Computed values

PBEsol+D3(BJ) gives Ba2MgInZn2Ga4 (C222, orthorhombic) a formation energy of -0.4 eV/atom.
HSE06+D3(BJ) gives CB4Cl6O (R3m, rhombohedral) (at 1.5 GPa) a computed band gap of 5.3 eV.
hybrid DFT (HSE06) predicts that In2CuGa3O6 (C2/m, monoclinic) (-3% biaxial strain in the (001) plane) has a volume of 12 Å³/atom.
PET-OMAD-S (machine-learned potential) predicts that BeCd4S5 (I-4, tetragonal) (at 2 GPa) has a volume of 21 Å³/atom.
PET-OMAD-S (machine-learned potential) predicts that GePb2Te3 (P-3m1, trigonal) (at 4 GPa) has a volume of 28 Å³/atom.
SG4 predicts that β-platinum dioxide (-3% uniaxial strain along [001]) has a lowest optical phonon at the zone centre (negative if imaginary) of 178.7 cm⁻¹.
HSE06+D3(BJ) predicts that TaTi2S5Se (P3m1) has a computed band gap of 0.0 eV.
DFT (LDA) predicts that Cd3SnSe4 (I-42m, tetragonal) (on the lattice of Cd3ZnSe4) (remark: without LO-TO splitting) has a highest zone-center phonon of 238 cm-1.
PET-MAD-S 1.6 (machine-learned potential) predicts that Hg2Mg2Se3Te (P-4m2) (-1.6% biaxial strain in the (100) plane) (remark: without LO-TO splitting) has a highest zone-center phonon of 297 cm-1.
DFT (PBEsol) predicts that rutile tin dioxide (-1% uniaxial strain along [001]) has a volume of 12 Å³/atom. Experimentally, unstrained SnO2 (P42/mnm) has a volume of 11.91 Å³/atom (diffraction).
vdW-DF3-opt1 predicts that Zr3S5Te (P3m1, trigonal) has a density of states within about 0.2 eV of the Fermi level of 0.218 states/eV per atom.
DFT (PBEsol) gives Mg4AlSn (P4/mmm, tetragonal) a volume of 25 Å³/atom.
DFT (LDA) gives Li2TiF6 (lithium hexafluorotitanate) (P-31m, trigonal) (remark: doubtful) an electron effective mass of 8.33 m_e.
DFT (r2SCAN) gives In3Ga3AlP7 (R3m, rhombohedral) a volume of 23 Å³/atom.
r2SCAN+D3(BJ) predicts that BaO3 (Aea2) (at 10 GPa) has a volume of 14 Å³/atom.
rVV10 predicts that TiMo2Se6 (P3m1, trigonal) (-0.5% biaxial strain in the (0001) plane) has a lowest optical phonon at the zone centre (negative if imaginary) of 20.22 cm⁻¹.
revTPSS gives HfCo2Ga (Fm-3m) (-2% uniaxial strain along [111]) a magnetic moment of 0.3 μB/atom. Experimentally, unstrained HfCo2Ga (Fm-3m) has a saturation moment per atom of 0.135 μB (at 4.2 or 5 K).
rVV10 gives NbMoS4 (Amm2, orthorhombic) a volume of 19 Å³/atom.
DFT (PBEsol) gives ErNbSi (P4/nmm, tetragonal) a computed band gap of 0.0 eV.
DFT (r2SCAN) gives NaH3N3C3O3Cl (R3m, rhombohedral) a static dielectric constant of 4.
optB88-vdW gives AuAl (Pm-3m, cubic) a formation energy of -0.3 eV/atom. Measurements on AuAl (β) find a formation enthalpy of -77.4 kJ/mol.
DFT (PBEsol) predicts that MgGa (P-6m2, hexagonal) has a density of states within about 0.2 eV of the Fermi level of 0.370 states/eV per atom, a mean Fermi velocity of 12.26 10⁵ m/s, a Drude plasma energy (mean over directions) of 9.569 eV, a Drude plasma energy (in the basal plane) of 9.882 eV, a Drude plasma energy (along c) of 8.910 eV and a resistivity times mean free path, ρλ (mean over directions) of 7.446 10⁻¹⁶ Ω m².
rVV10 predicts that Mo2S2SeTe (Cm) has a bulk modulus of 52 GPa.
DFT (r2SCAN) gives Ti4GaB2S (P-6m2, hexagonal) a density of 4.662 g/cm³, a mean distance to the nearest neighbour of 2.331 Å, a lattice constant a of 3.230 Å, a lattice constant c of 12.41 Å and a mean distance from the B site to its 6 nearest neighbours of 2.221 Å.
rev-vdW-DF2 predicts that TiNbWRu (Pmmm, orthorhombic) has a computed band gap of 0.0 eV.
hybrid DFT (HSE06) gives Ti2GaN (R-3m, rhombohedral) (at 20 GPa) a density of states within about 0.2 eV of the Fermi level of 0.256 states/eV per atom and a mean Fermi velocity of 5.003 10⁵ m/s.
r2SCAN+D4+SOC predicts that ordered BaAs0.25P2.75 (P1, triclinic) has a volume of 25 Å³/atom.
DFT (r2SCAN) predicts that Al2O3 (alumina) (C2/m, monoclinic) has a volume of 9 Å³/atom. Measurements on Al2O3 (R-3c) find a volume of 8.53 Å³/atom (diffraction).
BEEF-vdW gives Ba2RuRhPb2 (P-4m2) an elastic constant C33 of 36.44 GPa, an elastic constant C44 of 8.68 GPa, a Poisson's ratio (Hill average) of 0.279, a longitudinal speed of sound in a polycrystal of 2.589 km/s, a transverse speed of sound in a polycrystal of 1.433 km/s and an elastic Debye temperature of 151.4 K.
SCAN+rVV10 predicts that 2H-aluminum nitride (+1% uniaxial strain along [0001]) has a volume of 10 Å³/atom. When unstrained AlN (P63mc) is measured, the volume is 10.43 Å³/atom (diffraction).
PBE0 predicts that hexagonal barium bromide (+1.5% uniaxial strain along [1-100]) has a computed smallest direct gap of 5.639 eV.
hybrid DFT (HSE06) predicts that Rh4Zn3Al (I4/mmm) has a volume of 13 Å³/atom.